DFT results

crystal & symmetry & case & theory & remark & E$_{vac}$ − E$_{CBM}$ [eV] & measured \\
\hline
MgTiO3 & - & sheet & DFT (LDA) & - & 2.04 & - \\
alpha-cristobalite SiO2 & P41212 & (100) surface, 12.7 Å film & revTPSS & - & 4.79 & SiO2 (amorphous): electron affinity 0.9 eV (300 K, approximate) \\
Bi$_2$Te$_2$Se & No. 166 & atomically thin sheet, 2 layers & PBE+D3 & - & 4.57 & - \\
β-InSe & - & atomically thin sheet, 2 layers & optB86b-vdW & - & 4.76 & InSe (layered, R3m): electron affinity 4.45 eV (few layers) \\
(11$\bar{2}$0)-oriented CaCN$_2$ surface & No. 166 & 3.7 Å film & DFT (PBE) & - & 1.96 & - \\
Sn2GeS2Se4 & - & neutral S vacancy (next to 2 Ge and 1 Sn) in a sheet, 27-atom cell & hybrid DFT (HSE06) & doubtful & 4.72 & - \\
(11$\bar{2}$0)-oriented SnSi$_2$Ge$_3$ surface & No. 156 & 4.0 Å film, hydrogen-capped & DFT (r2SCAN) & - & 2.83 & - \\
KO3Br & R3m & (11-20) surface, 14.8 Å film & WC & - & 2.59 & - \\
HfSTe & - & atomically thin sheet & RPBE & doubtful & 4.66 & - \\
(010)-oriented RbO surface & No. 71 & 11.9 Å film & DFT (r2SCAN) & - & 1.01 & - \\
(0001)-oriented hexagonal La$_2$O$_3$ surface & - & 6.2 Å film & DFT (PBE) & - & 1.76 & La2O3 (P-3m1): electron affinity 1.9 eV \\
HfNbCrN3 & P3m1 & (11-20) surface, 9.5 Å film & DFT (r2SCAN) & doubtful & 3.44 & - \\
Ga$_4$Te$_2$SeS & No. 6 & atomically thin sheet, 1 layer & DFT (PBE) & doubtful & 4.10 & - \\
Sb4S3Te3 & C2/m & (010) surface, 4.1 Å film & DFT (r2SCAN) & - & 3.52 & - \\
alpha-PbO2-type SnO2 & Pbcn & (100) surface, 9.6 Å film & PBE+rVV10L & - & 6.94 & SnO2 (phase not stated): electron affinity 4.3 eV (conduction band minimum relative to vacuum) \\
(110)-oriented cubic AlAs surface & - & 10.1 Å film & DFT (r2SCAN) & - & 4.45 & AlAs (F-43m): electron affinity 3.5 eV (approximate value) \\
monoclinic GaTe & C2/m & sheet, 2 layers & DFT (LDA) & - & 3.81 & - \\
BiSbSeTe$_2$ & - & neutral Se vacancy defect (next to 1 Bi and 2 Sb) in a sheet, 20-atom cell & HSE06@PBE & doubtful & 4.46 & - \\
(10$\bar{1}$0)-oriented wurtzite ZnSe surface & No. 186 & 13.8 Å film & HSE06@PBE & - & 3.67 & ZnSe (F-43m): electron affinity 4.09 eV (approximate value) \\
brucite MgH$_2$O$_2$ & - & atomically thin sheet, 1 layer & DFT (LDA) & - & 1.32 & - \\
Bi$_2$Te$_3$ & No. 166 & atomically thin sheet, 2 layers & HSE06+D3(BJ) & - & 4.33 & Bi2Te3 (R-3m): electron affinity 5.2 eV \\
AlPN$_2$ & No. 12 & atomically thin sheet, 1 layer & PBE0@PBE & - & 3.38 & - \\
(11$\bar{2}$0)-oriented HgZnSeTe surface & No. 156 & 8.6 Å film & SCAN & - & 4.37 & - \\
GeS$_2$ & No. 137 & atomically thin sheet, 4 layers & PBE+D3(BJ) & - & 4.44 & - \\